Simulation summary

ordered Ba₀.₅Sr₀.₅Cl₂ (P4/mmm); GW (G₀W₀@PBE); calculated band gap Eg: 7.5 eV
Hf₃S₄Se₂, sheet, in-plane uniaxial ε = -1%, ⊥ shortest lattice translation; PBE0@PBE; calculated band gap Eg: 2.4 eV
ordered In₀.₇₅Al₀.₂₅P₀.₅As₀.₅ (Cm), +4.5% (100) biaxial strain; HSE06@PBE (remark: doubtful: the step to a band edge, which was taken from another method's bands, may not hold here); calculated band gap Eg: 0.5 eV
layered Li₂MnO₃ (C2/m), at p = 12 GPa; LDA; calculated band gap Eg: 1.4 eV [experiment: Li2MnO3 (C2/m) at ambient pressure: band gap 2.17 eV (powder, diffuse reflectance)]
Br₄F₂Mg₃ (I4/mmm), -1.2% (001) biaxial strain; HSE06@PBE; calculated band gap Eg: 4.6 eV
Bi₂O₄RbTl (C2); RPBE+D3; calculated band gap Eg: 2.1 eV
Te₃Ti₂ (P-31c), under uniaxial strain of +1.6% in the [0001] direction, other dimensions fixed; LDA; calculated band gap Eg: 0.0 eV
Mo₂SnTe₈W, sheet, in-plane uniaxial ε = +2.25%, ⊥ shortest lattice translation, other dimensions kept constant; PBE+D3(BJ); calculated band gap Eg: 0.0 eV
ordered W₀.₂₅Mo₀.₇₅O₃ (Pm), -1.5% (001) biaxial strain; rev-vdW-DF2; calculated band gap Eg: 1.1 eV
S₂Zr (P-3m1); GW (G₀W₀@PBE); calculated band gap Eg: 1.5 eV [experiment: band gap 1.7 eV (1T)]
half-Heusler FeSbTa (F-43m), -3% strain applied along the [110] axis; LDA+SOC; calculated band gap Eg: 0.7 eV [experiment: unstrained FeSbTa (F-43m): band gap 0.53 eV (room-temperature FTIR reflectance)]
Ag6SnSb (Pmm2), +2% biaxial strain in the (001) plane; PBEsol; calculated band gap Eg: 0.0 eV
Ca4NSbBr2 (I-4m2), at 4 GPa; PBE0@PBE; calculated band gap Eg: 2.8 eV
Ge₂NbSb (P3m1); r2SCAN+rVV10; calculated band gap Eg: 0.0 eV
ordered AlSe₀.₇₅S₀.₂₅ (P3m1), -3% (0001) biaxial strain; HSE06@PBE; calculated band gap Eg: 2.2 eV
Ag₂CuO₃ (C2/c); PBEsol; calculated band gap Eg: 0.0 eV
CdFMgN (P3m1); HSE06; calculated band gap Eg: 0.2 eV
ordered CdSe₀.₂₅Te₀.₇₅ (I-42m); HSE06@PBE; calculated band gap Eg: 1.3 eV
ordered LiTa₀.₅Nb₀.₅O₃ (R3), +2.4% (0001) biaxial strain, out-of-plane dimension fixed; PBEsol; calculated band gap Eg: 3.4 eV
InTe, sheet; HSEsol; calculated band gap Eg: 2.4 eV
KGeI3 (Pm-3m); PBEsol+D3(BJ); calculated band gap Eg: 0.4 eV
In3AlSb4 (Pmmm); PBEsol; calculated band gap Eg: 0.0 eV
CuS (P4₂/mmc); PBE+U; calculated band gap Eg: 0.0 eV
Cr3Mn3Bi2 (P-6m2); PBE; calculated band gap Eg: 0.0 eV
GaO₃Sc (I4/mcm), fixed ScAlO₃ cell; PBE; calculated band gap Eg: 2.5 eV
AsNbO₆Pb (P312); LDA; calculated band gap Eg: 1.1 eV
ScLuO3 (P3m1); GW (G₀W₀@PBE) (remark: doubtful: the result may have an error that comes from the set-up or the analysis); calculated band gap Eg: 4.6 eV
NbO₅Ta (C2/m), ordering with C2/m symmetry, 0% of pairs unlike; PBEsol; calculated band gap Eg: 2.8 eV
GeBi3SbSe7 (P3m1); rev-vdW-DF2; calculated band gap Eg: 0.2 eV
GaTe (P6₃/mmc), fixed GaSe cell; rSCAN; calculated band gap Eg: 0.0 eV [experiment: unstrained GaTe (C2/m): band gap 1.66 eV (298 K)]
RbLiBi2O6 (R32); revTPSS (remark: doubtful: so small a gap may close between the k-points); calculated band gap Eg: 0.0 eV
PdS₄Zr (P2/m), +2.4% (100) biaxial strain, out-of-plane dimension fixed; r2SCAN+rVV10; calculated band gap Eg: 0.3 eV